Within vdW-DF-cx, Pd3 Rh1 in No. 47 is found to have a mean Fermi velocity of 2.336 10⁵ m/s and a spin polarisation near the Fermi level of 1.10 %. Au1 Ga2 Pd1 in No. 123 was studied in mBEEF (remark: doubtful), where its mean Fermi velocity equals 10.05 10⁵ m/s. Within HSE06, Zr2SnB in R-3m (remark: doubtful) is found to have a mean Fermi velocity of 7.009 10⁵ m/s. Within r²SCAN, ordered Sn0.5Ge0.5 in No. 12 (-3.6% isotropic strain within the (010) plane) (remark: doubtful) is found to have a mean Fermi velocity of 9.922 10⁵ m/s. Within rSCAN, BiTe in P63/mmc is found to have a mean Fermi velocity of 4.684 10⁵ m/s. HfPo in P63/mmc was studied in PBEsol+SOC (remark: doubtful), where its mean Fermi velocity equals 3.513 10⁵ m/s. gamma′-TiCo3 (+3% isotropic strain within the (110) plane) was studied in PBEsol, where its mean Fermi velocity equals 2.283 10⁵ m/s, its spin polarisation near the Fermi level equals -70.35 %, its largest spin moment on one atom equals 1.137 μB, its energy relative to the unstrained cell equals 21.11 meV/atom and its mean in-plane stress, positive in tension equals 10.72 GPa. TaW2Cu in Fm-3m was studied in PBEsol (remark: doubtful), where its mean Fermi velocity equals 2.480 10⁵ m/s. Heusler Co2FeSi ([001]–[110] shear strain: +5.4%) was studied in WC, where its mean Fermi velocity equals 2.151 10⁵ m/s, its spin polarisation near the Fermi level equals -68.41 % and its largest spin moment on one atom equals 2.637 μB. In experiments on unstrained Co2FeSi (L2_1 full Heusler, Fm-3m), the ordered moment is 2.6 μB (for Fe, 300 K, XMCD at L2). MoP2 in P6/mmm was studied in WC (remark: doubtful), where its mean Fermi velocity equals 5.545 10⁵ m/s. Au2 Ba1 in No. 191 (at the lattice parameters of BaGe2) was studied in r2SCAN+SOC (remark: doubtful), where its mean Fermi velocity equals 5.118 10⁵ m/s. Heusler FeCo2Ge (-2% isotropic strain within the (110) plane) was studied in PBEsol, where its mean Fermi velocity equals 2.206 10⁵ m/s, its spin polarisation near the Fermi level equals -66.45 %, its largest spin moment on one atom equals 2.748 μB, its energy relative to the unstrained cell equals 11.53 meV/atom and its mean in-plane stress, positive in tension equals -8.071 GPa. Within PBEsol, Al1 Mg1 in No. 12 (remark: doubtful) is found to have a mean Fermi velocity of 10.31 10⁵ m/s. VPt3 in Pm-3m (+2% biaxial strain in the (001) plane) was studied in r2SCAN-L (remark: doubtful), where its mean Fermi velocity equals 2.477 10⁵ m/s. Within TPSS, L12 TiPt3 (+0.5% uniaxial strain parallel to [001]) is found to have a mean Fermi velocity of 2.384 10⁵ m/s, an energy relative to the unstrained cell of 0.205 meV/atom and a uniaxial stress, positive in tension of 1.110 GPa. L1₂-ordered Pt3Ag (+0.75% uniaxial strain parallel to [111]) was studied in SCAN, where its mean Fermi velocity equals 4.175 10⁵ m/s. Within LDA, Au1 Ba2 Ir1 in No. 160 (+2.4% isotropic strain within the (0001) plane) is found to have a mean Fermi velocity of 2.109 10⁵ m/s, an energy relative to the unstrained cell of 14.00 meV/atom and a mean in-plane stress, positive in tension of 2.600 GPa. ordered Mg0.5Zn0.5In in No. 166 (at the lattice parameters of AgZnIn2) was studied in r²SCAN (remark: doubtful), where its mean Fermi velocity equals 12.39 10⁵ m/s. Within r2SCAN-L, Hf2 Ni1 Rh1 in No. 123 (remark: doubtful) is found to have a mean Fermi velocity of 4.174 10⁵ m/s. L12 VRh3 (+0.8% isotropic strain within the (001) plane) was studied in PBEsol, where its mean Fermi velocity equals 4.829 10⁵ m/s, its energy relative to the unstrained cell equals 2.417 meV/atom and its mean in-plane stress, positive in tension equals 3.701 GPa. Within v2-sregTM, alpha-Ta2C (remark: doubtful) is found to have a mean Fermi velocity of 4.267 10⁵ m/s. Within vdW-DF3-opt1, S in No. 221 (remark: doubtful) is found to have a mean Fermi velocity of 14.98 10⁵ m/s. Ni2CuGa in P4/mmm was studied in mBEEF (remark: doubtful), where its mean Fermi velocity equals 3.991 10⁵ m/s. Within SCAN, Ba1 Sn1 in No. 194 (at the lattice parameters of BaBi) is found to have a mean Fermi velocity of 2.834 10⁵ m/s. Within r²SCAN, Cu1 In1 S1 Te1 in No. 160 (remark: doubtful) is found to have a mean Fermi velocity of 3.554 10⁵ m/s. Within r²SCAN, Hf2 In1 N1 in No. 166 (remark: doubtful) is found to have a mean Fermi velocity of 4.847 10⁵ m/s. Within LDA, Ca1 In2 Sb1 in No. 123 (P = 3 GPa) (remark: doubtful) is found to have a mean Fermi velocity of 7.653 10⁵ m/s. Rh1 Ta1 in No. 129 was studied in WC (remark: doubtful), where its mean Fermi velocity equals 3.811 10⁵ m/s. Bi1 Mg1 in No. 194 (at the lattice parameters of LiBi) was studied in r²SCAN, where its mean Fermi velocity equals 8.627 10⁵ m/s. Within r²SCAN, Al3 U1 in No. 221 (+0.75% uniaxial strain parallel to [001]) (remark: not the ground state; doubtful) is found to have a mean Fermi velocity of 3.963 10⁵ m/s. Within r²SCAN, Ag2Se in P-3m1 (remark: doubtful) is found to have a mean Fermi velocity of 3.797 10⁵ m/s. Within r2SCAN-L, Ag1 Au1 Ni1 Sn1 in No. 156 (P = 10 GPa) (remark: doubtful) is found to have a mean Fermi velocity of 5.986 10⁵ m/s.